| Compound | Space group | Case | Functional | Remark | Result | measured |
|---|---|---|---|---|---|---|
| tetragonal Ir3RuCa2Si4 | P-4m2 | neutral Ru-site vacancy (V_Ru), 40-atom supercell, referenced to the pure elements | r2SCAN+SOC | doubtful: it includes the strain energy of another functional's geometry | defect formation energy 1.79 eV | - |
| Sn3S2Se4 | - | neutral Sn-site vacancy (V_Sn) (next to 1 S and 5 Se) in a sheet, simulation box of 27 atoms | DFT-PBEsol | - | ionization energy 5.55 eV | - |
| Ca3Sn5GeP6 | Cm | - | DFT (LDA) | doubtful: it includes the strain energy of another functional's geometry | energy relative to the composition-weighted average of CaGe2P2 and CaSn2P2 in their R-3m forms 5.552 meV per atom | - |
| monoclinic Mo3VNb | C2/c | Fe replacing Mo (Fe_Mo) (next to 7 Mo, 6 Nb and 1 V), 1 out of 18 | hybrid DFT (HSE06) | - | density of states within about 0.4 eV of the Fermi energy 0.466 states/eV per atom | - |
| orthorhombic Al5AuPtSr | Imm2 | - | PET-OMAD-S (machine-learned potential) | - | ΔHf -0.63 eV atom⁻¹ | - |
| tetragonal Al4AgPd3Y2 | P-4m2 | neutral Al-site vacancy (V_Al) (site 2 of 3), 30-atom supercell, referenced to the pure elements | hybrid DFT (HSE06) | doubtful: it includes the strain energy of another functional's geometry | defect formation energy 1.99 eV | - |
| K5CoPoO2 | P4/mmm | Bi substituting for Po, 1 in 4 | DFT (r2SCAN) | - | M_tot per cell 9 Bohr magnetons; largest local magnetic moment (spin contribution) 1.901 Bohr magnetons | - |
| hexagonal AgAu6Mg | P-6m2 | - | hybrid DFT (HSE06) | - | density of states within about 0.4 eV of the Fermi energy 0.254 states/eV per atom | - |
| hexagonal AuYSi (11-20) surface | P-6m2 | slab thickness = 4.3 Å | MS1 | - | work function Φ 3.83 eV | - |
| CoNi3Cu2 | Pmn21 | (100) surface, 6.2 Å film | hybrid DFT (HSE06) | - | net magnetic moment μ 0.74 μ_B/atom | - |
| monoclinic lutetium orthovanadate (LuVO4) | C2/c | Rh replacing vanadium (Rh_V), 1 out of 4 | vdW-DF-C09 | doubtful | computed maximum gap around the Fermi energy 0.766 eV | undoped LuVO4 (I41/amd): band gap 3.76 eV (optical absorption) |
| Ca2LaCu | P4mm | (110) surface, 10.2 Å film | hybrid DFT (HSE06) | - | computed band gap Eg 0.00 eV | - |